| compound | symmetry | case | observed | theory | remark | highest zone-center phonon frequency [cm⁻¹] |
|---|---|---|---|---|---|---|
| Ga2GeSiO7 | Cm | - | - | SevenNet-l3i5 (machine-learned potential) | doubtful: it relaxed to a cell whose proportions differ from the given one's by over 8%; without LO-TO splitting | 1007 |
| VGa$_2$ | P6$_2$22 | - | - | MACE-MPA-0 (machine-learned potential) | without LO-TO splitting | 228 |
| Ba$_2$SrTi$_3$O$_9$ | Pmm2 | +1% uniaxial strain along [010] | - | rigid-ion Morse (force field) | doubtful; without LO-TO splitting | 696 |
| Hg$_2$Cd$_4$Se$_5$Te | P3m1 | - | - | SevenNet-l3i5 (machine-learned potential) | without LO-TO splitting | 171 |
| Ba$_2$SiGeF$_{12}$ | C2/m | - | - | PET-MAD-S 1.6 (machine-learned potential) | without LO-TO splitting | 767 |
| InSe | - | sheet, +3% biaxial strain in its plane | - | DFT (PBEsol) | without LO-TO splitting | 217 |
| wurtzite magnesium monosulfide | - | - | MgS (Fm-3m): highest zone-centre phonon 240 cm⁻¹ (infrared spectroscopy) | DFT (PBEsol) | without LO-TO splitting | 339 |
| WMo$_3$S$_8$ | P$\bar{6}$m2 | - | - | rVV10 | without LO-TO splitting | 446 |
| MoSi$_4$C$_5$ | P3m1 | - | - | PET-OMAD-S (machine-learned potential) | without LO-TO splitting | 859 |
| InGaPAs | P3m1 | - | - | PET-MAD-S 1.6 (machine-learned potential) | without LO-TO splitting | 329 |
| MoS2 | - | sheet | - | DFT-LDA | without LO-TO splitting | 478 |
| Ga$_2$AlAs$_2$Sb | P3m1 | +0.5% uniaxial strain along [11-20] | - | PET-OMat-S (machine-learned potential) | without LO-TO splitting | 320 |